Computed values

cubic barium metastannate (space group #221); HSEsol; computed E$_g$^dir 2.882 eV; vs experiment: smallest direct gap = 3.5 eV (single crystal, onset of direct absorption, approximate, ellipsometry)
GaAlN$_2$ (space group #156), +4.5% (0001) biaxial strain, out-of-plane dimension fixed; GLLB-SC; computed E$_g$^dir 3.556 eV
Sc$_5$GaN$_6$ (space group #123), +2% (001) biaxial strain, out-of-plane dimension fixed; PBEsol (remark: doubtful: the gap is so narrow that the bands may be crossed or inverted); computed E$_g$^dir 0.040 eV
lanthanum lutetium oxide (LaLuO$_3$) (space group #156), +3% (0001) biaxial strain, out-of-plane dimension fixed; HSE03; computed E$_g$^dir 5.084 eV; vs experiment: unstrained LaLuO3 (perovskite, Pnma): optical gap = 5.6 eV
Pb$_2$ZrHfO$_6$ (space group #8), lattice fixed to that of Pb$_2$ZrTiO$_6$; PBE; computed E$_g$^dir 2.909 eV
TiSn2S6, sheet; HSE06; computed E$_g$^dir 1.858 eV
TlVC2 (space group R3m); WC; computed E$_g$^dir 0.618 eV
cubic strontium titanium trioxide; LDA; computed E$_g$^dir 2.211 eV; vs experiment: smallest direct gap = 3.74 eV (photoelectrolysis quantum efficiency)
Al2PAs (space group P-4m2); r2SCAN+rVV10; computed E$_g$^dir 1.731 eV
K$_4$CdP$_2$ (space group #166); HSEsol; computed E$_g$^dir 1.578 eV
ZrSi2O6 (space group C222), at 1.5 GPa; PBE0@PBE; computed E$_g$^dir 7.814 eV
BiGaSe$_2$Te, two-dimensional crystal; HSE06@PBE; computed E$_g$^dir 1.035 eV
Ga$_2$AlN$_3$ (space group #156), uniaxially strained by -1.5% along [11$\bar{2}$0]; LDA; computed E$_g$^dir 2.478 eV; vs experiment: Ga2AlN3 (alloy, P63mc): band gap = 4.09 eV (film, photoluminescence peak)
2H-aluminum monophosphide, at a pressure of 2 GPa; rSCAN; computed E$_g$^dir 2.980 eV; vs experiment: AlP (zincblende, F-43m) at ambient pressure: smallest direct gap = 3.62 eV (300 K, excitonic gap, photoluminescence)
Ba$_2$HgZnO$_4$ (space group #3), under biaxial strain of +4.5% in the (100) plane; LDA; computed E$_g$^dir 1.429 eV
h-boron nitride (space group #194), uniaxial ε_[11$\bar{2}$0] = +2.4%, ε$_⊥$ = 0; rev-vdW-DF2; computed E$_g$^dir 3.415 eV; vs experiment: BN (hexagonal (layered), P63/mmc): smallest direct gap = 6.42 eV (film, 300 K, photocurrent excitation spectroscopy)
wurtzite zinc monoselenide (space group #186); revPBE; computed E$_g$^dir 1.506 eV; vs experiment: band gap = 2.8 eV (wurtzite, 0 K, direct)
Cd2ZnSe3 (space group Imm2); LDA; computed E$_g$^dir 0.542 eV; vs experiment: Cd2ZnSe3 (alloy, P63mc): band gap = 1.99 eV (295 K, photoluminescence)
Ba$_2$PbAs$_2$ (space group #36); HSE06@PBE; computed E$_g$^dir 0.921 eV
Sc2S2Se (space group I-4m2), at 3 GPa; GW (G₀W₀@PBE) (remark: doubtful: the step to a band edge, which was taken from another method's bands, may not hold here); computed E$_g$^dir 1.462 eV
InAlSeTe (space group P3m1), -0.8% biaxial strain in the (0001) plane; HSE06@PBE; computed E$_g$^dir 1.019 eV
wurtzite aluminium arsenide; GW (G₀W₀@PBE); computed E$_g$^dir 2.467 eV; vs experiment: AlAs (zincblende, F-43m): smallest direct gap = 2.95 eV (300 K)
Ti$_5$SiN$_8$ (space group #216); PBEsol; computed E$_g$^dir 0.371 eV
cubic disilver oxide, uniaxially strained by -0.75% along [110]; HSE03; computed E$_g$^dir 0.971 eV; vs experiment: Ag2O (Pn-3m): band gap = 1.46 eV (p-type)